DFT results

When the neutral v_Al defect (12-fold site) in V2Al3 (C2/m) (30 atoms per supercell) is calculated with GGA-PBEsol, the electronic density of states near the Fermi level (within about 0.4 eV) is 0.650 states/eV per atom.

We ran AM05 on Ta3NbC4 (R-3m) and found that its electronic density of states near the Fermi level (within about 0.4 eV) is 0.329 states/eV per atom.

When the (010) surface plane of Cs2WO2F4 (C2/m) (film 9.2 angstroms in thickness) is calculated with HISS, the calculated minimum direct band gap is 4.927 eV.

We ran HSE06 hybrid DFT on KCl and found that its calculated largest eigenvalue gap in the neighborhood of the Fermi level is 6.430 eV and its calculated HOMO-LUMO energy gap ΔE_HL is 6.430 eV. Experiment gives it a band gap of 8.7 eV (rock salt, mostly low-temperature values).

We ran HSE06 hybrid DFT on the neutral Mg_Si defect (5-fold site) in Sr2MgPd4Si3 (P-4m2) (40-atom supercell, elemental reference states) (remark: doubtful: it includes the strain energy of another functional's geometry) and found that its defect formation enthalpy ΔH_f is 0.22 eV.

We ran PBEsol+SOC on Co2PtNi8 (C2/m) and found that its electronic density of states near the Fermi level (within about 0.4 eV) is 1.340 states/eV per atom, its maximum local spin moment is 1.750 μB and its largest absolute orbital contribution to an atom's magnetic moment is 0.085 μB.

We ran r2SCAN+SOC on N substituting for B in YRh3B2 (P6/mmm) (1 in 12) and found that its electronic density of states near the Fermi level (within about 0.4 eV) is 0.356 states/eV per atom.

We ran r2SCAN meta-GGA on alpha-Ga2O3 and found that its volume is 9.7 Å^3/atom. As measured, Ga2O3 (C2/m) has a volume of 10.44 Å³/atom (273 K, diffraction).

We ran r2SCAN+rVV10 on Mn substituting for Ta in Ba4Ta2O9 (P63/m) (1 in 4) and found that its total magnetic moment per cell is 2 μB and its maximum local spin moment is 1.858 μB.

We ran GGA-PBEsol on Cu substituting for Mg (site 2 of 2) in Mg2Cd2HgS5 (P1) (1 in 6) and found that its calculated largest eigenvalue gap in the neighborhood of the Fermi level is 1.007 eV and its calculated HOMO-LUMO energy gap ΔE_HL is 0.000 eV.

We ran r2SCAN meta-GGA on a neutral Co vacancy in C15 ZrCo2 (Fd-3m) (24-atom cell) and found that its electronic density of states near the Fermi level (within about 0.4 eV) is 1.224 states/eV per atom.

We ran GGA-PBEsol on the Cd_Cu defect (next to 1 Co, 1 Cu and 6 Sn) in CoAu2Cu3Sn6 (P3m1) (site fraction 1/9) and found that its ΔE_sub is 0.43 eV.